Simulation summary

At the PBE level, FePtAuNi (#47) shows a lattice parameter a of 3.715 angstrom, a length of lattice vector b of 3.838 angstrom, a cell parameter along the c axis of 3.987 angstrom, a crystal density of 14.80 g/cm³, a nearest-neighbor distance averaged over all atoms of 2.671 angstrom and a shortest Ni–neighbor distance in the first coordination shell of 2.671 angstrom. Measurements on Mo (Im-3m) find a C44 of 109 GPa (body-centered cubic, quoted earlier experiment), a Poisson's ratio of 0.3 (bcc, polycrystal, from sound speeds), a longitudinal speed of sound of 6250 m/s, or 6.25 km/s (298 K), a transverse speed of sound of 3350 m/s (298 K) and a Debye temperature of 380 K (approximate value). At the r2SCAN level, Mo (Im-3m) shows a C44 of 106.1 GPa, a Poisson's ratio (Voigt–Reuss–Hill average) of 0.299, a longitudinal wave velocity of the polycrystalline aggregate of 6.600 km/s, a speed of sound (shear waves, polycrystal) of 3.535 km/s and a Debye temperature from elastic constants of 469.4 K. In the lab, Ru (P63/mmc) shows a shear modulus of 172 GPa. In the lab, Ru (hcp, P63/mmc) shows a Young's modulus of 414 GPa (293 K, static). According to r2SCAN, face-centered cubic Ru has a D(E) averaged from about 0.2 eV below to about 0.2 eV above EF of 1.036 states/eV per atom, a Fermi velocity averaged over the Fermi surface of 7.106 10⁵ m/s, a VRH shear modulus G of 203.6 GPa, an aggregate Young's modulus Y (VRH) of 507.8 GPa, a C11 of 514.0 GPa and a C12 of 244.6 GPa. At the r2SCAN level, Si7Ge (#215) shows a bulk modulus K of 94 GPa. Experimentally, Si (phase not stated) at ambient pressure has an electron mass of 0.19 m_e (light electrons (smaller of two masses)). At the PBE level, open-framework Si (Si24) (at 4 GPa) shows an average electron effective mass of 0.28 mₑ. At the HSE06@PBE level, CdBi4Te7 (#164) (on the lattice of GeBi4Te7) shows a calculated Eg of 0.6 eV. At the PBEsol level, Co3PdB2 (Fmm2) shows a mean atomic volume of 9 Å³/atom. According to PET-OMat-S (machine-learned potential), LiAgMgTe2 (#12) has a bulk modulus K of 29 GPa. According to WC, CdZnSe2 (#160) has a mean atomic volume of 25 Å³/atom. According to PBEsol, ZrIn3N4 (#221) has an enthalpy of formation of -0.2 eV atom⁻¹. At the PET-OMat-S (machine-learned potential) level, MgZnO2 (R-3m) (-2.4% uniaxial strain along [1-100]) shows a mean atomic volume of 10 Å³/atom. According to PBEsol+D3(BJ), GeSiCSn (#25) (at 20 GPa) has a D(E) averaged from about 0.2 eV below to about 0.2 eV above EF of 0.217 states/eV per atom and a Fermi velocity averaged over the Fermi surface of 9.233 10⁵ m/s. According to LDA, WReS3Se (#156) (remark: doubtful: it includes the strain energy of another functional's geometry) has an enthalpy of formation of -0.8 eV atom⁻¹. At the PET-OMat-S (machine-learned potential) level, HfVSi2 (#47) shows an enthalpy of formation of -0.3 eV atom⁻¹. As measured, unstrained WO3 (P21/c) has a band gap of 2.72 eV. At the r2SCAN level, WO3 (#221) (-1.2% uniaxial strain along [111]) shows a calculated Eg of 0.9 eV. When ZrSiTe (P4/nmm) is measured, the volume is 21.58 Å³/atom (diffraction). At the PET-MAD-S 1.6 (machine-learned potential) level, ZrSiTe (#129) (remark: doubtful: it relaxed to a cell whose proportions differ from the given one's by over 8%) shows a mean atomic volume of 23 Å³/atom.